Computed values

ZnB12O14(OH)10 (space group P21/c) / HSE06 / mean atomic volume: 9.1 Å³/atom; vs experiment: volume 8.94 Å³/atom (296 K, diffraction)
Ba2GdInTe5 (space group Cmc21) / PBE / mean atomic volume: 37.5 Å³/atom; vs experiment: volume 35.32 Å³/atom (153 K, diffraction)
forsterite (Mg$_2$SiO$_4$) (space group Pnma, no. 62) / vdW-DF-cx / mean atomic volume: 10.5 Å³/atom; vs experiment: volume 10.37 Å³/atom (295 K, diffraction)
Cr$_5$B$_3$ (space group I4/mcm, no. 140) / BLYP / mean atomic volume: 9.5 Å³/atom; vs experiment: volume 9.91 Å³/atom (diffraction)
defect chalcopyrite HgIn$_2$Se$_4$ / SCAN / mean atomic volume: 29.0 Å³/atom; vs experiment: volume 28.00 Å³/atom (diffraction)
Li3Al2 (space group R-3m) / r²SCANh / mean atomic volume: 16.2 Å³/atom
B20 FeGe / RPBE / mean atomic volume: 13.0 Å³/atom; vs experiment: volume 12.89 Å³/atom (diffraction)
GdAg2 (space group I4/mmm) / PET-OMATPES (a learned potential that was trained on r²SCAN), at its own relaxed structure and not DFT's / mean atomic volume: 21.8 Å³/atom; vs experiment: volume 21.84 Å³/atom (diffraction)
Pd3Si (space group Pnma) / HSE06 / mean atomic volume: 14.5 Å³/atom
alpha-WCl$_6$ / BLYP (remark: it relaxed far from the starting structure) / mean atomic volume: 137.5 Å³/atom; vs experiment: volume 25.50 Å³/atom (diffraction)
CsSc(SeO$_3$)$_2$ (space group Pnma, no. 62) / r²SCAN+D4 / mean atomic volume: 17.0 Å³/atom; vs experiment: volume 17.12 Å³/atom (298 K, diffraction)
CsTi$_3$Bi$_5$ (space group P6/mmm, no. 191) / r²SCANh / mean atomic volume: 31.4 Å³/atom